CuHfP2 (P4/nmm)
functional: MS2
V/N: 14.6 Å³ per atom

ordered Sc0.5In0.25Ga0.25N (Pm)
functional: SevenNet-l3i5 (machine-learned potential)
V/N: 14.2 Å³ per atom

HfIr5Al4 (P4/mmm)
functional: r2SCAN
V/N: 14.2 Å³ per atom

Rb2K2OBr2 (I4/mmm)
functional: revTPSS
V/N: 34.4 Å³ per atom

Ag (Fm-3m), -0.8% uniaxial deformation along [111]
functional: SCC-DFTB (tight binding)
V/N: 19.2 Å³ per atom
expt.: unstrained Ag (Fm-3m): volume = 17.06 Å³/atom (diffraction)

Na2AuCoO4 (Cm)
functional: r2SCAN
V/N: 13.8 Å³ per atom

NaAgCdGeSe4 (I-4), +0.5% uniaxial strain along [100]
functional: PBEsol
V/N: 26.8 Å³ per atom

Na2TeCl2Br4 (I4/m)
functional: HSE06
remark: doubtful: it relaxed to a cell whose proportions differ from the given one's by over 8%
V/N: 32.5 Å³ per atom

Pb6ZnSe7 (I4/mmm)
functional: SevenNet-0 (machine-learned potential)
V/N: 29.1 Å³ per atom

Zr2TaN3 (C2/m)
functional: PBEsol
V/N: 11.3 Å³ per atom

PdCo8 (I4/mmm)
functional: EAM (force field)
V/N: 11.7 Å³ per atom

NbTiSi (Fmmm)
functional: PBEsol
V/N: 15.6 Å³ per atom